DFT results

TaCo (P4/mmm) | r2SCAN meta-GGA (remark: not the ground state) | net spin moment 0.92 Bohr magnetons per atom
ZrNb3FeN5 (Imm2) | r2SCAN meta-GGA | net spin moment 0.27 Bohr magnetons per atom
Ca3Fe2O5Br2 (I4/mmm) | HSE06 hybrid DFT | net spin moment 0.83 Bohr magnetons per atom
Fe2PtNi3 (P4/mmm), (001)-plane biaxial strain: -2.4% | TM | net spin moment 1.23 Bohr magnetons per atom
FeCuBi2O6 (R3) | WC (remark: not the ground state) | net spin moment 0.29 Bohr magnetons per atom
Fe5Si (P-3m1), (0001)-plane biaxial strain: -1% | PBEsol+SOC | net spin moment 1.55 Bohr magnetons per atom
Cs2NaVI6 (P-3m1) | MS2 | net spin moment 0.20 Bohr magnetons per atom
CrAg3Te4 (P-43m) | r2SCAN meta-GGA | net spin moment 0.14 Bohr magnetons per atom
Mn2B2Ge (Cmmm) | DFT (PBEsol) | net spin moment 0.27 Bohr magnetons per atom
MnRe2O8 (P-3m1) | PBEsol+SOC (remark: not the ground state) | net spin moment 0.45 Bohr magnetons per atom
ScBi3V2O9 (C2/m) | r2SCAN meta-GGA | net spin moment 0.13 Bohr magnetons per atom
ReWTe4 (P-3m1) | r2SCAN+rVV10 | net spin moment 0.16 Bohr magnetons per atom
Co3CuAl2 (P3m1), at 6 GPa | PBEsol+SOC (remark: doubtful) | net spin moment 0.28 Bohr magnetons per atom
MnCr2GeS6 (R3), R3 ordering, 25% unlike pairs | r2SCAN-L | net spin moment 0.98 Bohr magnetons per atom
Fe2CoNiB4 (Cm) | TM | net spin moment 0.22 Bohr magnetons per atom
TiCo8 (I4/mmm), -2.4% uniaxial strain along [001], other dimensions held | DFT (PBEsol) | net spin moment 1.12 Bohr magnetons per atom
CsMnFeCl6 (P-31c) | HSE06 hybrid DFT (remark: not the ground state) | net spin moment 1.11 Bohr magnetons per atom
FeV2TeO5 (Cm) | r2SCAN+rVV10 | net spin moment 0.66 Bohr magnetons per atom
Ni7Mg (Fm-3m), (001) in-plane biaxial strain of +1%, no out-of-plane cell relaxation | r2SCAN meta-GGA (remark: doubtful) | net spin moment 0.52 Bohr magnetons per atom
ZrVS3Se (Pm), +1.5% [010] uniaxial strain | HSE06 hybrid DFT | net spin moment 0.17 Bohr magnetons per atom
CoNi5Cu4 (P4/mmm), -1.6% [100] uniaxial strain | r2SCAN meta-GGA | net spin moment 0.38 Bohr magnetons per atom
Fe3PtSi4 (R3) | DFT-LDA | net spin moment 0.24 Bohr magnetons per atom
Co5Pd2Ni5 (C2/m), (010)-plane biaxial strain: -1% | r2SCAN meta-GGA | net spin moment 1.14 Bohr magnetons per atom
NiAg3 (P4/nmm) | DFT (PBEsol) | net spin moment 0.10 Bohr magnetons per atom
Ti3PtO (Pm-3m) | AM05 (remark: doubtful) | net spin moment 0.00 Bohr magnetons per atom
CrFe5Al2 (I4/mmm), -2.4% [001] uniaxial strain | r2SCAN meta-GGA (remark: doubtful: it relaxed to a cell whose proportions differ from the given one's by over 8%) | net spin moment 1.51 Bohr magnetons per atom
Mn3CoSn4 (P4/mmm) | DFT (PBEsol) | net spin moment 1.21 Bohr magnetons per atom
cubic BaFeO3 (Pm-3m), -2.4% [111] uniaxial strain | optPBE-vdW | net spin moment 0.70 Bohr magnetons per atom [experiment: unstrained BaFeO3 (cubic perovskite, Pm-3m): saturation moment per atom = 0.7 μB (powder, in a saturating field, magnetisation)]
ScBi3Ru2O9 (C2/m) | r2SCAN+rVV10 | net spin moment 0.15 Bohr magnetons per atom
LuFeNS (P4/mmm) | LDA+U (remark: not the ground state) | net spin moment 1.00 Bohr magnetons per atom
Mn5GaAl4 (P4/mmm) | DFT-LDA | net spin moment 0.97 Bohr magnetons per atom
Gd2B3C2 (Cmmm), +0.75% uniaxial strain along [001] | PBEsol+U | net spin moment 2.06 Bohr magnetons per atom